Calculations on CsAu2Sb (I41/amd) with HSE yield a theoretical min. direct gap of 1.70 eV.
Calculations on LaMn3Rh4O12 (Im-3) with r²SCAN+U yield a theoretical min. direct gap of 0.83 eV.
With HSE, we obtain for iron thiosilicate (Fe2SiS4) (Fd-3m) a theoretical min. direct gap of 1.96 eV. In the lab, Fe2SiS4 (Pnma) shows a band gap of 1.54 eV (direct).
Calculations on AuGaCl5 (C222) (no spin) with r²SCAN+D4 yield a theoretical min. direct gap of 1.28 eV.
Calculations on ZnAsO2Br (P1) with HSE06+D3 yield a theoretical min. direct gap of 4.19 eV, a density of 4.50 g/cc and an energy relative to competing phases of 27 meV per atom.
Calculations on Tl4SiS4 (F-43m) with GGA-PBE yield a theoretical min. direct gap of 1.12 eV.
Calculations on Bi2MgSe2S2 (R-3m) with HSE06+D3 yield a theoretical min. direct gap of 1.18 eV and a density of 6.65 g/cc.
With HSE, we obtain for titanium(IV) oxide (TiO2) (I4/mmm) a theoretical min. direct gap of 4.68 eV, a density of 2.56 g/cc and an energy relative to competing phases of 32 meV per atom. When TiO2 (anatase, I41/amd) is measured, the smallest direct gap is 3.98 eV (experiment quoted from earlier work). When TiO2 (rutile, P42/mnm) is measured, the density is 4.26 g/cm³ (white pigment).